Computed values

r2SCAN gives PdNi2AgIn2 in #65 (remark: without LO-TO splitting) a maximum zone-center phonon frequency (no LO-TO splitting) of 241 cm⁻¹. PET-MAD-S 1.6 (machine-learned potential) predicts that LaTiIr2Ga in #119 has a V/N of 19.3 A^3/atom. HSE06 gives MnFeNi4Cu2N2 in #139 (remark: not the ground state) a computed band-gap energy of 0.00 eV. HSE06 gives Gd2BiO2 in #139 (+1% uniaxial strain along [001]) a computed band-gap energy of 0.00 eV. PBEsol predicts that MgBeSn2P2As2 in #1 has a V/N of 23.2 A^3/atom. PBEsol gives Y3FeSb in #221 a N(E) within ~0.2 eV of EF of 1.049 states/eV per atom, a VRH shear modulus G of 26.63 GPa, a Young's modulus (Voigt–Reuss–Hill average) of 69.11 GPa, a polycrystalline Poisson's ratio ν (Hill average) of 0.298, a polycrystalline longitudinal sound velocity of 3.973 km s⁻¹ and a transverse wave speed cT in a polycrystalline solid of 2.132 km s⁻¹. HSE06 predicts that ordered Al0.5Ga1.5O3 in #7 has a V/N of 9.1 A^3/atom. HISS predicts that AgAsO3 in C2/m has a V/N of 12.0 A^3/atom. Experiment gives AgAsO3 (Pca21) a volume of 13.57 Å³/atom (diffraction). r²SCAN+D3(BJ) predicts that VSnPtSe6 in Cm has a V/N of 22.4 A^3/atom. HSE06 predicts that pyrophanite (MnTiO3) has a computed minimum direct energy gap of 3.771 eV and a maximum local spin moment of 4.359 Bohr magnetons. Experiment gives it an ordered moment of 4.55 μB (I, for Mn, neutron diffraction). SevenNet-l3i5 (machine-learned potential) predicts that YNi2Zn3 in #191 has a V/N of 15.7 A^3/atom. r2SCAN gives La2PTe in R-3m a lowest zone-centre optic mode frequency (negative when imaginary) of 98.61 cm⁻¹, a basal-plane ρe-ph at 300 K of 26.62 μΩ-cm, a phonon-limited resistivity along the c axis at 300 K of 50.13 μΩ-cm, a λe-ph of 0.282 and a 300 K electron mean free path of 7.714 nm.